LiCuSe2 [Pnnm] was studied in hybrid DFT (HSE06), where its calculated band gap E$_g$ equals 0.43 eV.
Within GW (G₀W₀@r2SCAN), Ca$_5$Ga$_6$O$_{14}$ [Cmc2$_1$, No. 36] (start: r²SCAN) is found to have a calculated band gap E$_g$ of 5.82 eV.
Within hybrid DFT (HSE06), Zr$_2$SiN [P6$_3$/mmc, No. 194] is found to have a calculated band gap E$_g$ of 0.00 eV.
Measurements on InO(OH) (Pmn21) find an optical gap of 3.7 eV (at an unstated temperature, by diffuse reflectance, on a powder). InO(OH) [Pmn21] was studied in hybrid DFT (HSE06), where its calculated band gap E$_g$ equals 3.56 eV.
Pr$_3$SnN [Pm-3m, No. 221] was studied in hybrid DFT (HSE06) (remark: 4f levels left out), where its calculated band gap E$_g$ equals 0.00 eV.
MgHg$_4$Te$_5$ [I-4, No. 82] was studied in hybrid DFT (HSE06), where its calculated band gap E$_g$ equals 0.63 eV.
CaNb$_2$O$_4$ [Pbcm, No. 57] was studied in hybrid DFT (HSE06), where its calculated band gap E$_g$ equals 2.11 eV.
Gd4Si3S12 [P21/c] was studied in hybrid DFT (HSE06), where its calculated band gap E$_g$ equals 3.22 eV.